We ran PBEsol on monoclinic Sb<sub>2</sub>Ti<sub>4</sub>O<sub>11</sub> (No. 12) and found that its volume is 12.0 Å³/atom.

We ran r2SCAN on orthorhombic Ru-Ni compound Ru<sub>3</sub>Ni<sub>2</sub> (No. 65) and found that its lowest optical phonon at the zone centre (negative if imaginary) is 99.75 cm⁻¹.

When monoclinic ordered Sn<sub>0.4</sub>Ge<sub>0.6</sub> (No. 12) is calculated with r2SCAN, the mean distance from Ge to its 4 nearest neighbours is 2.559 Å.

We ran LDA on tetragonal palladium nickel silicide (Pd<sub>3</sub>NiSi<sub>2</sub>) (No. 115) and found that its formation energy is -0.58 eV/atom.

We ran LDA on monoclinic BiAsSe (No. 12) (remark: without LO-TO splitting) and found that its highest zone-center phonon frequency is 208 cm-1.

We ran r2SCAN on MoGe (P213) (remark: without LO-TO splitting) and found that its highest zone-center phonon frequency is 304 cm-1.

When monoclinic magnesium lead tin telluride (MgPbSn<sub>2</sub>Te<sub>4</sub>) (No. 10) is calculated with r2SCAN (remark: without LO-TO splitting), the highest zone-center phonon frequency is 162 cm-1.

We ran MS0 on cubic CdSrMgMoO<sub>6</sub> (No. 216) and found that its volume is 12.1 Å³/atom.

We ran optB88-vdW on tetragonal AgCu<sub>2</sub>AsTe<sub>4</sub> (No. 121) (-0.8% biaxial strain in the (001) plane) and found that its calculated band gap is 0.00 eV.

When trigonal zirconium titanium tin sulfide (ZrTiSnS<sub>6</sub>) (No. 156) is calculated with HLE17 (remark: doubtful), the mean electron effective mass is 0.56 m_e.

When trigonal Lu<sub>2</sub>O<sub>2</sub>Te (No. 164) is calculated with PBEsol, the elastic constant C33 is 212.7 GPa, the elastic constant C44 is 76.34 GPa, the Poisson's ratio (Hill average) is 0.255, the longitudinal speed of sound in a polycrystal is 4.551 km/s, the transverse speed of sound in a polycrystal is 2.610 km/s and the elastic Debye temperature is 333.0 K.

When VPd (Pmma) is calculated with MEAM (force field) (remark: without LO-TO splitting), the highest zone-center phonon frequency is 254 cm-1.

We ran HSE06+D3(BJ) on CuI (Cmme) and found that its calculated band gap is 2.89 eV. In experiments on CuI (F-43m), the band gap is 2.95 eV (298 K).

When ZnAl<sub>2</sub>O<sub>4</sub> spinel (-2.25% uniaxial strain along [110]) is calculated with rigid-ion Morse (force field), the volume is 9.2 Å³/atom. Experimentally, unstrained ZnAl2O4 (Fd-3m) has a volume of 9.44 Å³/atom (diffraction).

We ran HISS+SOC on tetragonal lanthanum tin carbide (LaSnC) (No. 129) and found that its density of states within about 0.2 eV of the Fermi level is 0.387 states/eV per atom.

We ran PBEsol on tetragonal calcium hafnium nitride (CaHfN<sub>2</sub>) (No. 141) and found that its lowest optical phonon at the zone centre (negative if imaginary) is -188.5 cm⁻¹.

When PS2 (C2/m) is calculated with PET-OMat-S+D3(BJ) (machine-learned potential), the volume is 18.6 Å³/atom.

We ran HSE06 on trigonal BaPbSO<sub>6</sub> (No. 149) and found that its calculated band gap is 3.14 eV.

When B-Ta<sub>2</sub>O<sub>5</sub> is calculated with r2SCAN, the lowest optical phonon at the zone centre (negative if imaginary) is 85.36 cm⁻¹, the mean electronic relative permittivity is 5.133 and the long-wavelength refractive index (mean over directions) is 2.266. In the lab, Ta2O5 (phase not stated) shows an electronic permittivity of 4.84 (from refractive index squared) and a refractive index of 2.28 (at 400 nm).

When rhombohedral ordered Ga<sub>0.5</sub>Al<sub>0.5</sub>BN<sub>2</sub> (No. 160) (at 6 GPa) is calculated with r2SCAN, the change in volume is -2.224 %.

We ran PBEsol on tetragonal rubidium vanadium fluoride (Rb<sub>2</sub>VF<sub>4</sub>) (No. 139) (-1% biaxial strain in the (001) plane) and found that its volume is 16.5 Å³/atom.

When BaSrO2 (P4/mmm) is calculated with r2SCAN, the volume is 19.4 Å³/atom.

We ran PET-MAD-S 1.6 (machine-learned potential) on trigonal KMgPCl<sub>6</sub> (No. 149) and found that its formation energy is -1.48 eV/atom.

We ran PBEsol on AgPtCuAl (Pmmm) (remark: doubtful: the cell and its end members may not have kept one structure) and found that its energy of mixing from Pt2CuAl and Ag2CuAl in the P4/mmm structure is 12.43 meV/atom.

We ran r2SCAN on monoclinic In<sub>2</sub>AlGaN<sub>3</sub>As (No. 8) and found that its density of states within about 0.4 eV of the Fermi level is 0.114 states/eV per atom and its highest zone-centre vibration of the computed cell is 576.0 cm⁻¹.

We ran r2SCAN on K2Li2SnTe4 (Fmm2) (+3.6% biaxial strain in the (001) plane, other dimensions held) (remark: without LO-TO splitting) and found that its highest zone-center phonon frequency is 327 cm-1.

We ran rVV10 on alpha-SnSe (No. 62) (+0.8% uniaxial strain along [100]) (remark: without LO-TO splitting) and found that its highest zone-center phonon frequency is 172 cm-1.

We ran PBEsol0+SOC on monoclinic lead tin zinc sulfide (PbSn<sub>2</sub>ZnS<sub>4</sub>) (No. 8) and found that its calculated band gap is 1.92 eV.

When A15 Ta<sub>3</sub>Au (+0.5% uniaxial strain along [001]) is calculated with EAM (force field) (remark: without LO-TO splitting), the highest zone-center phonon frequency is 197 cm-1.

When CdHgBe2Te4 (P3m1) is calculated with PBEsol (remark: without LO-TO splitting), the highest zone-center phonon frequency is 479 cm-1.

We ran SevenNet-0 (machine-learned potential) on trigonal WCrSi<sub>2</sub>C<sub>4</sub> (No. 156) and found that its lowest optical phonon at the zone centre (negative if imaginary) is 49.22 cm⁻¹.

We ran PBEsol on 2H-GaP (+1.5% biaxial strain in the (11-20) plane) (remark: doubtful) and found that its mean electronic relative permittivity is 10.57 and its long-wavelength refractive index (mean over directions) is 3.251. Experimentally, unstrained GaP (F-43m) has an electronic permittivity of 9.04 (300 K) and a refractive index of 3.2 (298 K).